WC run on rocksalt NbC in Fm-3m, at 10 GPa finished: volume = 10.7 Å³/atom [experiment: NbC (Fm-3m) at ambient pressure: volume 11.16 Å³/atom (diffraction)]
r²SCAN run on trigonal In6PAs2Sb3 in P3m1 finished: volume = 31.3 Å³/atom